PtSnS<sub>2</sub>Te<sub>2</sub> (space group P3m1), ε<sub>biax</sub> = +1% in the (0001) plane
functional: mBEEF
average DOS within approximately ±0.2 eV of the Fermi level: 0.257 states/eV per atom

CdK<sub>2</sub>RbCsAs<sub>2</sub> (space group R3m)
functional: DFT (r2SCAN)
calculated direct gap E<sub>g</sub>,dir: 1.006 eV

LaCsTe<sub>2</sub> (space group P6<sub>3</sub>/mmc)
functional: DFT-PBEsol
B<sub>0</sub>: 27 GPa

MoW<sub>3</sub>S<sub>4</sub>Te<sub>4</sub> (space group P3m1), ε<sub>biax</sub> = -2% in the (0001) plane
functional: rVV10
V/N: 21.6 A^3/atom

Cd<sub>2</sub>MgS<sub>2</sub>Se (space group P1)
functional: HLE16
calculated electronic band gap: 1.23 eV

SnPd<sub>3</sub> (space group Pmmn)
functional: AM05
calculated electronic band gap: 0.00 eV

NiRuMo<sub>2</sub> (space group P4/mmm)
functional: hybrid DFT (HSE06)
average DOS within approximately ±0.2 eV of the Fermi level: 0.455 states/eV per atom
avg. Fermi velocity v<sub>F</sub>: 6.897 10⁵ m/s

TlKS (space group P3m1)
functional: MACE-MPA-0 (machine-learned potential)
B<sub>0</sub>: 16 GPa

TaN (space group P-62m), under 4 GPa pressure
functional: PET-MAD-S 1.6 (machine-learned potential)
V/N: 11.3 A^3/atom
observed: TaN (P-62m) at ambient pressure: volume = 11.34 Å³/atom (diffraction)

NaCl-type InAs
functional: r2SCAN+D4
average DOS within approximately ±0.4 eV of the Fermi level: 0.494 states/eV per atom

NOF (space group P2<sub>1</sub>2<sub>1</sub>2<sub>1</sub>)
functional: GW (G0W0@LDA)
calculated electronic band gap: 5.54 eV

WNb (space group Cmmm)
functional: DFT-PBEsol
B<sub>0</sub>: 254 GPa

Pd<sub>2</sub>PtTi (space group P4/mmm)
functional: DFT-PBEsol
C<sub>44</sub>: 137.4 GPa
ν<sub>VRH</sub>: 0.287
polycrystalline longitudinal elastic wave velocity v<sub>l</sub>: 5.406 km/s
S-wave velocity of the polycrystalline material: 2.957 km/s
Debye temperature Θ<sub>D</sub> from the average sound velocity: 402.1 K

GaS (space group R-3m)
functional: rev-vdW-DF2
calculated direct gap E<sub>g</sub>,dir: 1.297 eV
observed: GaS (3-layer polytype, R-3m): band gap = 2.55 eV (film, room-temperature photoluminescence)

SrTiPt (space group P4/nmm)
functional: DFT-PBEsol
frequency of the lowest Γ-point optical mode (negative values denote imaginary frequencies): 77.96 cm^-1
ab-plane electron-phonon resistivity at 300 K: 21.05 μΩ·cm
phonon resistivity ρ<sub>ph</sub> parallel to c at T = 300 K: 178.9 μΩ·cm
e-ph coupling constant: 0.289
mean free path of electrons at 300 K: 5.799 nm

chalcopyrite Ga<sub>2</sub>AsP
functional: SOGGA
V/N: 21.1 A^3/atom

antifluorite Li<sub>2</sub>O
functional: PET-OMAD-S (machine-learned potential)
V/N: 8.0 A^3/atom
observed: volume = 8.19 Å³/atom (diffraction)

TaPtCoAl (space group P4mm)
functional: PET-OMat-S (machine-learned potential)
B<sub>0</sub>: 205 GPa

Al<sub>2</sub>AuTi (space group P4/mmm)
functional: DFT (LDA)
V/N: 15.2 A^3/atom

K2LuTlI6 (space group R3)
functional: DFT (r2SCAN)
calculated electronic band gap: 3.60 eV

zinc-blende ZnSe (space group F-43m), -3% uniaxial strain along [001]
functional: SOGGA
remark: doubtful
⟨ε<sub>∞</sub>⟩: 7.430
direction-averaged n(0): 2.726
observed: unstrained ZnSe (F-43m): electronic permittivity = 5.7, refractive index = 2.4 (mean value)

AlYCd (space group P6<sub>3</sub>/mmc)
functional: DFT (r2SCAN)
average DOS within approximately ±0.2 eV of the Fermi level: 0.612 states/eV per atom

WLuCa<sub>2</sub>O<sub>6</sub> (space group C2/m), cell parameters taken from Sr<sub>2</sub>LuWO<sub>6</sub>
functional: r2SCAN+D3(BJ)-ATM
calculated electronic band gap: 0.00 eV

InCu<sub>2</sub>Rh (space group P4/mmm), +1.2% uniaxial strain parallel to [001]
functional: SevenNet-l3i5 (machine-learned potential)
strain-induced change in total energy: 0.420 meV/atom
σ (uniaxial, tension positive): 0.772 GPa